DFT results

Experimentally, undoped Li3PO4 (Pnma) has an optical gap of 8.37 eV (single crystal, 78 K, optical absorption edge at K = 100 cm-1). HSE06@PBE gives a neutral P vacancy defect in β-lithium phosphate [Pmn2$_{1}$, orthorhombic] (32-atom cell) a calculated maximum bandgap in the neighbourhood of the Fermi energy of 3.051 eV, a calculated HOMO-LUMO energy gap ΔE$_{HL}$ of 2.631 eV, a total spin magnetic moment of the cell of 5 Bohr magnetons and a largest single-site spin moment (m$_{max}$) of 0.821 Bohr magnetons.
PBE gives Fe at a substitutional site in face-centered cubic copper (1 in 27) an electron spin polarization in an energy window around E$_{F}$ of -28.30 %, a total spin magnetic moment of the cell of 3.118 Bohr magnetons and a largest single-site spin moment (m$_{max}$) of 2.645 Bohr magnetons.
LDA predicts that Ge$_{4}$BiSb$_{3}$Se$_{10}$ [Pm, monoclinic] (remark: doubtful: it includes the strain energy of another functional's geometry) has a formation energy of -0.21 eV atom⁻¹.
rVV10 predicts that a nanosheet of ordered W$_{0.5}$Mo$_{0.5}$O$_{3}$ [Pm, monoclinic] (2 layers) (remark: doubtful) has an electron affinity of 6.98 eV.
PBE+D3 predicts that the (11$\bar{2}$0) surface plane of sodium lanthanum oxide (NaLaO$_{2}$) [R$\bar{3}$m, rhombohedral] (5.5 Å film) has an electron affinity of 1.00 eV.
PET-OMat-S (machine-learned potential) gives MnFe$_{2}$Co$_{2}$ [C2/m, monoclinic] a K$_{0}$ of 137 GPa.
SevenNet-l3i5 (machine-learned potential) predicts that HfTiN [Pmn21] has a wavenumber of the lowest-lying optical phonon at the Brillouin zone centre (negative if imaginary) of 78.43 cm^-1.
PBE gives a Cl substitutional on S (next to 3 Sn) in ZrSn$_{3}$S$_{8}$ [R$\bar{3}$m, rhombohedral] (1 in 32) (remark: doubtful) a total spin magnetic moment of the cell of 0.077 Bohr magnetons and a largest single-site spin moment (m$_{max}$) of 0.007 Bohr magnetons.
non-SCC DFTB (tight binding) gives the (11$\bar{2}$0) surface plane of C$_{2}$Si [P3m1, trigonal] (5.9 Å film) a surface formation energy of 1.42 J/m2.
PBE predicts that the (100) surface of ZrLiSiAs [P4/nmm] (5.4 Å film) has a calculated band gap E$_{g}$ of 0.00 eV.
LDA gives the (110) surface of GeSe2 [I-42d] (12.8 Å film) an electron affinity of 4.82 eV.
optB86b-vdW predicts that MoSeTe [C2/m] has a CBM effective mass of 0.56 m_0.